Computed values

When Y$_2$CoMnCSi$_2$ in Cm, no. 8 (-1% [001] uniaxial strain) is calculated with SevenNet-0 (machine-learned potential), the energy relative to the unstrained cell is 0.634 meV/atom and the uniaxial stress, positive in tension is -1.273 GPa. When Nb5CN4 in R-3m (at 5 GPa) is calculated with DFT (r2SCAN), the lattice constant a is 3.120 Å, the lattice constant c is 38.07 Å, the density is 8.264 g/cm³, the mean distance to the nearest neighbour is 2.186 Å, the shortest distance from Nb to its first shell of neighbours is 2.168 Å and the longest distance from Nb to its first shell of neighbours is 2.266 Å. We ran OFR2 on ordered GeS$_{0.25}$Te$_{0.75}$ in R3m, no. 160 (biaxial ε$_∥$ = +1%, (0001) plane) and found that its volume is 25.7 Å³ per atom. We ran hybrid DFT (HSE06) on Ba$_2$Cu$_4$Sn$_3$Bi in P$\bar{4}$m2, no. 115 (same cell size and shape as Ba$_2$Pd$_4$Sn$_3$Bi) and found that its density of states within about 0.2 eV of the Fermi level is 0.419 states/eV per atom. We ran hybrid DFT (HSE06) on Ta6FeSb2 in P-62m and found that its calculated band gap is 0.00 eV. We ran DFT (LDA) on ordered Ge$_{0.5}$Si$_{0.5}$O$_2$ in Cmmm, no. 65 and found that its volume is 8.5 Å³ per atom. We ran HISS on Zr2FeGaC in P4/mmm (remark: not the ground state) and found that its density of states within about 0.2 eV of the Fermi level is 0.242 states/eV per atom, its spin polarisation near the Fermi level is 34.66 % and its largest spin moment on one atom is 2.925 μB. We ran BEEF-vdW on AlB$_2$N$_2$P in P3m1, no. 156 and found that its calculated smallest direct gap is 0.984 eV. We ran hybrid DFT (HSE06) on ordered Pb$_3$Cd$_2$Se$_2$Te$_{0.5}$S$_{2.5}$ in Pm, no. 6 (-1.5% [100] uniaxial strain) and found that its longest distance from Cd to its first shell of neighbours is 3.002 Å. We ran DFT (r2SCAN) on Ti$_7$Mn$_2$ in C2/m, no. 12 (biaxial ε$_∥$ = -0.8%, (001) plane) and found that its longest distance from Ti to its first shell of neighbours is 3.016 Å and its strain normal to the (001) plane is 0.624 %. When ordered NbSnS$_{3.5}$Se$_{0.5}$ in P3m1, no. 156 is calculated with LDA (VWN), the density of states within about 0.4 eV of the Fermi level is 0.343 states/eV per atom. We ran DFT-PBEsol on CoFe$_5$ in Amm2, no. 38 (remark: doubtful) and found that its lattice constant a is 3.866 Å, its lattice constant b is 2.422 Å, its lattice constant c is 12.68 Å, its density is 9.459 g/cm³, its mean distance to the nearest neighbour is 2.384 Å and its shortest distance from Co to its first shell of neighbours is 2.389 Å. When As$_2$SSe$_2$ in R$\bar{3}$m, no. 166 is calculated with PET-OMat-S+D3(BJ) (machine-learned potential), the volume is 21.7 Å³ per atom. We ran rigid-ion Morse (force field) on Mg$_4$TiSnO$_8$ in P$\bar{1}$, no. 2 (ε$_{biax}$ = -1.5% in the (001) plane, all other strains zero) and found that its energy relative to the unstrained cell is 5.519 meV/atom and its mean in-plane stress, positive in tension is -4.819 GPa. When SmMn$_2$Sn$_2$ in I4/mmm, no. 139 is calculated with DFT (r2SCAN) (remark: not the ground state), the formation energy is -0.39 eV per atom. We ran PBEsol+DMFT on Mn$_3$Fe$_3$PtNi in P4mm, no. 99 and found that its calculated band gap is 0.00 eV. When Cs2SnO2 in P-1 is calculated with DFT (r2SCAN), the density is 4.875 g/cm³, the mean distance to the nearest neighbour is 2.417 Å, the lattice constant a is 7.737 Å, the lattice constant b is 8.100 Å, the lattice constant c is 10.86 Å and the mean distance from the Sn site to its 3 nearest neighbours is 2.081 Å. When Sr$_2$AuBiO$_6$ in C2/m, no. 12 is calculated with MACE-MPA-0 (machine-learned potential) (remark: without LO-TO splitting), the highest zone-center phonon frequency is 622 cm⁻¹. We ran v2-sregTM on In$_4$GaScAs$_6$ in Pmm2, no. 25 and found that its hole mass (harmonic mean over directions) is 0.265 m_e. We ran hybrid DFT (HSE06) on V$_4$O$_9$ in Pnma, no. 62 (+1% [010] uniaxial strain) and found that its largest spin moment on one atom is 0.823 μB. We ran HSE12 on ZrNi$_2$Si$_2$ in I4/mmm, no. 139 (biaxial ε$_∥$ = -1%, (100) plane) and found that its volume is 13.3 Å³ per atom. As measured, unstrained ZrNi2Si2 (I4/mmm) has a volume of 13.61 Å³/atom (diffraction). When orthorhombic Ba$_2$In$_2$O$_5$ (+2% [010] uniaxial strain, lateral dimensions fixed) is calculated with r²SCAN+D3(BJ), the mean electron effective mass is 0.27 electron masses. When CuScSe$_2$ in P3m1, no. 156 is calculated with DFT (r2SCAN), the formation energy is -1.29 eV per atom. When Sc$_3$Ni$_2$Ag in P4/mmm, no. 123 (ε$_{biax}$ = +2.4% in the (100) plane, all other strains zero) is calculated with DFT-PBEsol, the density of states within about 0.2 eV of the Fermi level is 0.764 states/eV per atom, the energy relative to the unstrained cell is 12.55 meV/atom and the mean in-plane stress, positive in tension is 5.040 GPa.